With PET-OMat-S (machine-learned potential), we obtain for hexagonal La2CuNiSb2 [P-6m2] a shear modulus (Hill average) of 37.43 GPa, a Young's modulus (Hill average) of 96.42 GPa, an elastic constant C11 of 136.0 GPa, an elastic constant C12 of 68.90 GPa, an elastic constant C13 of 49.65 GPa and an elastic constant C33 of 93.36 GPa.

Calculations on tetragonal Pd2PtAl [P4/mmm] with r2SCAN yield a formation energy of -0.6 eV per atom.

With r2SCAN, we obtain for rhombohedral Ta2RuAl3 [R-3m] a density of states within about 0.2 eV of the Fermi level of 0.694 states/eV per atom, a Drude plasma energy (mean over directions) of 4.143 eV, a Drude plasma energy (in the basal plane) of 4.364 eV, a Drude plasma energy (along c) of 3.661 eV, a resistivity times mean free path, ρλ (mean over directions) of 12.10 10⁻¹⁶ Ω m² and a resistivity times mean free path, ρλ (in the basal plane) of 10.75 10⁻¹⁶ Ω m².

With r2SCAN-L, we obtain for rhombohedral MgZr2C [R3m] a theoretical band gap of 0.0 eV.

With r2SCAN+SOC, we obtain for tetragonal RhCd2Zn3 [P4/mmm] a density of states within about 0.4 eV of the Fermi level of 0.309 states/eV per atom.

With PET-OMat-S (machine-learned potential), we obtain for LiYTe2 [P4/mmm] an elastic constant C44 of 16.06 GPa, a Poisson's ratio (Hill average) of 0.264, a longitudinal speed of sound in a polycrystal of 3.864 km/s, a transverse speed of sound in a polycrystal of 2.189 km/s and an elastic Debye temperature of 236.5 K.

Calculations on orthorhombic Sr2TaNO3 [Cmcm] ((010)-plane biaxial strain: -3.6%) with r2SCAN yield a mean in-plane stress, positive in tension of -11.10 GPa.

Calculations on tetragonal Ta2MoNi [P4/mmm] with r2SCAN yield a volume of 16 Å³ per atom.

With MS-PBEl, we obtain for tetragonal IrPt4 [I4/m] a density of states within about 0.2 eV of the Fermi level of 1.452 states/eV per atom.

Calculations on tetragonal BaLa2Hg3 [P4/mmm] (in the unit cell of CaLa2Hg3) with HSEsol (remark: without LO-TO splitting) yield a highest zone-center phonon of 106 cm⁻¹.

With r2SCAN, we obtain for monoclinic ordered ZnTe0.75Se0.25 [Cm] a formation energy of -0.5 eV per atom.

With vdW-DF-cx, we obtain for monoclinic SrCa2In3Bi6 [C2/m] a volume of 30 Å³ per atom.

With PBEsol, we obtain for cubic CsAsN2 [Fd-3m] a lowest optical phonon at the zone centre (negative if imaginary) of -230.5 cm⁻¹.

Calculations on tetragonal MgMoRh2 [P4/mmm] with PBEsol yield a density of states within about 0.2 eV of the Fermi level of 0.697 states/eV per atom, a shear modulus (Hill average) of 98.95 GPa, a Young's modulus (Hill average) of 250.6 GPa, an elastic constant C11 of 357.8 GPa, an elastic constant C12 of 84.43 GPa and an elastic constant C13 of 131.3 GPa.

Calculations on rhombohedral ordered Sn0.875Si0.125 [R3m] ((11-20)-plane biaxial strain: +0.75%) with r2SCAN yield a lowest optical phonon at the zone centre (negative if imaginary) of 31.72 cm⁻¹.

With WC, we obtain for hexagonal TaRu7 [P-6m2] a density of states within about 0.2 eV of the Fermi level of 0.874 states/eV per atom.

With PBEsol, we obtain for cubic MgPt6Cu [Fm-3m] a bulk modulus of 234 GPa.

With PBEsol, we obtain for PbCd3Se4 [I-42m] an electron effective mass of 0.57 electron masses.

As measured, Ru (P63/mmc) has a volume of 13.55 Å³/atom (diffraction). Calculations on rhombohedral Ru (elemental ruthenium) [R-3m] with MS2 yield a volume of 13 Å³ per atom.

With HSE06, we obtain for SrAg2Ga2 [I4/mmm] a lowest optical phonon at the zone centre (negative if imaginary) of 30.68 cm⁻¹.

With HSE06, we obtain for monoclinic CdSn2I4Br2 [C2/m] a theoretical band gap of 2.7 eV.

With PET-MAD-S 1.6 (machine-learned potential), we obtain for BaCu2Al [R-3m] (+1.5% uniaxial strain along [0001]) (remark: without LO-TO splitting) a highest zone-center phonon of 306 cm⁻¹.

Calculations on trigonal BeCd2Te3 [P3m1] with r2SCAN yield a formation energy of -0.5 eV per atom.

Calculations on V5Cu [Cmmm] with HSE06 yield a formation energy of 0.1 eV per atom.